Compound	Space group	Case	Method	Remark	Result	experiment
Al<sub>5</sub>InAs<sub>6</sub>	C222	-	DFT-PBEsol	without LO-TO splitting	highest zone-center phonon frequency 375 cm-1	-
B19 PdTi	Pmma	under +3.38% shear between [001] and [100]	optB88-vdW	-	density of states within about 0.2 eV of the Fermi level 1.236 states/eV per atom; mean Fermi velocity 2.866 10⁵ m/s; energy relative to the unstrained cell 1.560 meV/atom; shear stress 1.037 GPa	-
Al<sub>3</sub>GaN<sub>3</sub>Sb	P3m1	-	r2SCAN+rVV10	-	formation energy -1.05 eV/atom	-
SnCaSr<sub>2</sub>Te<sub>4</sub>	P2/m	-	DFT-PBEsol	-	volume 33.8 Å³/atom	-
FeLiCl<sub>4</sub>	I-4	-	hybrid DFT (HSE06)	doubtful: it relaxed to a cell whose proportions differ from the given one's by over 8%	calculated band gap 3.73 eV	-
Pt3Zn2Sb	P-3m1	-	DFT (r2SCAN)	-	formation energy -0.36 eV/atom	-
InRb<sub>2</sub>SbTe<sub>4</sub>	P2/m	-	DFT-PBEsol	-	calculated smallest direct gap 0.757 eV	-
AlSrSi<sub>2</sub>	P-3m1	-	DFT-PBEsol	-	phonon-limited resistivity at 300 K 46.9 μΩ cm	-
Mn<sub>3</sub>V<sub>6</sub>Ti<sub>2</sub>Hf	Immm	-	hybrid DFT (HSE06)	-	volume 13.5 Å³/atom	-
NiAs-type magnesium oxide	-	-	AM05	-	volume 9.9 Å³/atom	MgO (Fm-3m): volume 9.34 Å³/atom (diffraction)
ZnPt<sub>3</sub>CaSr	R3m	at 5 gigapascals	DFT (r2SCAN)	-	lattice constant a 5.554 Å; lattice constant c 12.38 Å; density 11.73 g/cm³; mean distance to the nearest neighbour 2.752 Å; shortest distance from Pt to its first shell of neighbours 2.610 Å; longest distance from Pt to its first shell of neighbours 3.189 Å	-
PbZr<sub>2</sub>Y<sub>2</sub>Sb	Imma	-	hybrid DFT (HSE06)	-	density of states within about 0.4 eV of the Fermi level 0.598 states/eV per atom	-
OsCs<sub>2</sub>O<sub>2</sub>F<sub>4</sub>	C2/m	uniaxially strained by +1.2% along [001]	OFR2	-	calculated band gap 1.28 eV	-
InSc<sub>2</sub>S	R-3m	-	SOGGA	-	formation energy -1.24 eV/atom	-
MgYAu2	Fm-3m	-	hybrid DFT (HSE06)	-	formation energy -0.78 eV/atom	-
TlBaO<sub>6</sub>I	P312	-	AK13	-	mean electronic relative permittivity 3.328; long-wavelength refractive index (mean over directions) 1.824	-